Crystal & Symmetry & Theory & Remark & top zone-centre optical mode [cm⁻¹] & experiment \\
\hline
CsTi2O3F3 & F-43m & HSE06 hybrid DFT & without LO-TO splitting & 840 & - \\
alpha-lead(II) fluoride & - & r2SCAN meta-GGA & without LO-TO splitting & 357 & PbF2 (Fm-3m): highest zone-centre phonon 257 cm⁻¹ (300 K, Raman scattering) \\
BiNaRb$_2$F$_6$ & No. 225 & r2SCAN meta-GGA & without LO-TO splitting & 481 & - \\
CdBrF & No. 129 & r²SCAN+rVV10 & without LO-TO splitting & 369 & - \\
GaCsO$_2$ & No. 190 & r2SCAN meta-GGA & without LO-TO splitting & 845 & - \\
SnNaP & No. 186 & r2SCAN meta-GGA & without LO-TO splitting & 323 & - \\
Hg$_2$Ba$_3$O$_5$ & No. 164 & r²SCAN+rVV10 & without LO-TO splitting & 717 & - \\
boron trioxide-I & - & r2SCAN meta-GGA & without LO-TO splitting & 1481 & - \\